DFT results

Compound  Space group  System  Functional  Remark  Result  measured
α-WO3  P4/ncc, no. 130  +1.5% strain applied along the [110] axis  AM05  -  strain energy per atom 1.582 meV/atom; uniaxial stress σ (positive in tension) 2.046 GPa  -
GaBP2  P3m1, no. 156  biaxial ε_∥ = +1.5%, (0001) plane  HSE12s  -  calculated minimum direct energy gap 1.072 eV  -
HfSnSe4  C2/m, no. 12  -  PBEsol  doubtful: it includes the strain energy of another functional's geometry  ΔE_f -0.79 eV per atom  -
Rb2NaCaF6  Fm-3m  -  AM05  without LO-TO splitting  top zone-centre optical mode 379 cm⁻¹  -
Ga4BAs5  I-4m2, no. 119  -  MGGAC  -  calculated E_gap 1.32 eV  -
WSSe  P-3m1, no. 164  -  GW (G0W0@HSE06)  -  calculated E_gap 1.42 eV  WSSe (P3m1): optical gap = 1.84 eV (film, 1 layer, photoluminescence band centre)
CdSnSeTe  R3m  -  PBEsol  -  hole effective mass (harmonic mean over directions) 0.311 m0  -
Mg2Cd3STe4  R3m  -  DSH  -  calculated E_gap 2.19 eV  -